With DFT (PBEsol), we obtain for SrRuO3 (Pnma) (-2% uniaxial strain along [001]) a volume of 11.8 Å³ per atom. As measured, unstrained SrRuO3 (Pnma) has a volume of 12.08 Å³/atom (diffraction).
With PET-OMAD-S (machine-learned potential), we obtain for K<sub>2</sub>Si<sub>2</sub>O<sub>5</sub> (potassium disilicate) (I4<sub>1</sub>/a) (+2% biaxial strain in the (110) plane) an energy relative to the unstrained cell of 2.800 meV/atom and a mean in-plane stress, positive in tension of 1.356 GPa.
With PBE+D3(BJ), we obtain for InGa<sub>2</sub>As<sub>2</sub>Sb (P3m1) (remark: doubtful) an elastic constant C44 of 24.01 GPa, a Poisson's ratio (Hill average) of 0.273, a Vickers hardness (empirical estimate) of 4.257 GPa, a longitudinal speed of sound in a polycrystal of 4.120 km/s, a transverse speed of sound in a polycrystal of 2.303 km/s and an elastic Debye temperature of 253.2 K.
With DFT (PBE), we obtain for Co<sub>2</sub>Ni<sub>2</sub>GeSi (P-6m2) an energy of formation of -0.30 eV per atom.
Calculations on AlB5N6 (P-6m2) with r2SCAN+rVV10 yield a calculated smallest direct gap of 3.218 eV.
Calculations on HfWZr<sub>2</sub>Si<sub>4</sub> (Pm) with PET-OMat-S (machine-learned potential) (remark: without LO-TO splitting) yield a top optical phonon of 404 cm⁻¹.
With RPBE, we obtain for ZrV2N3 (P-3m1) a density of states within about 0.2 eV of the Fermi level of 0.685 states/eV per atom.
Calculations on KLaZr<sub>2</sub>O<sub>6</sub> (P4/mmm) (on the lattice of KLaTi2O6) with DFT (PBEsol) yield a mean distance to the nearest neighbour of 2.092 Å and a mean distance from the Zr site to its 6 nearest neighbours of 1.963 Å.